First-principles data

GaAlGe2Si4Te2 [R3m] was studied in r2SCANh, where its calculated band gap equals 1.4 eV.

Within G0W0 with spin-orbit coupling, tetragonal TlBa₂NbO₆ [#87] is found to have a calculated band gap of 3.8 eV.

rhombohedral BiCdO₃ [#146] was studied in HSE06, where its calculated band gap equals 1.8 eV.

Within r²SCAN, hexagonal MoTc₆Ge [#187] is found to have a calculated band gap of 0.0 eV.

tetragonal Ba₆SrBi₃F₈ [#123] was studied in PBEsol, where its calculated band gap equals 0.0 eV.

trigonal ScInSb₂B₃N₃Te₆ [#143] was studied in HSE06, where its calculated band gap equals 0.8 eV.

Within DD-r2SCANH, tetragonal LiMgAlF₆ [#102] is found to have a calculated band gap of 14.4 eV.

tetragonal Sm₃BiO₃ [#136] was studied in HSE06 (remark: 4f levels left out), where its calculated band gap equals 0.5 eV.

tetragonal Ho₂Fe₃Si₅ [#128] was studied in r²SCAN (remark: 4f levels left out), where its calculated band gap equals 0.0 eV.

(SF3)(BF4) [P31c] was studied in r2SCAN+rVV10, where its calculated band gap equals 6.5 eV.

tetragonal FeTe [#119] was studied in HSE06, where its calculated band gap equals 2.2 eV.

pyrochlore Y₂Ge₂O₇ [#227] was studied in HSE06, where its calculated band gap equals 5.3 eV.

Within r²SCAN, orthorhombic DyAlO₃ [#62] (remark: 4f levels left out) is found to have a calculated band gap of 6.4 eV.

chalcopyrite AgAlS2 [I-42d] was studied in HSE06, where its calculated band gap equals 3.2 eV. In the lab, it shows a band gap of 3.13 eV (single crystal, room-temperature gap).

Within optB86b-vdW, trigonal HfW₂O₈ [#164] is found to have a calculated band gap of 3.7 eV.

trigonal YbMg₂Nb₆O₁₁ [#164] was studied in HSE06, where its calculated band gap equals 0.0 eV.

AuSbTe [C2/c] was studied in HSE06, where its calculated band gap equals 0.5 eV.

triclinic VW₂Se₂S₂ [#2] was studied in HSE06, where its calculated band gap equals 1.1 eV.

monoclinic Te₃O₇ [#15] was studied in HSE06+D3, where its calculated band gap equals 1.5 eV.

rhombohedral LiAlO₂ [#166] was studied in HSE06, where its calculated band gap equals 5.6 eV.

Within r2SCANh, trigonal MgGa(CN₂)N [#156] is found to have a calculated band gap of 3.9 eV.

Within r2SCAN+U, tetragonal CoTaO₄ [#109] (without spin polarization) is found to have a calculated band gap of 2.2 eV.

Within HSE06, BiSbSe4 [C2/m] is found to have a calculated band gap of 1.0 eV.

monoclinic ZnSiO₃ pyroxene was studied in DD-r2SCANH with spin-orbit coupling, where its calculated band gap equals 7.4 eV.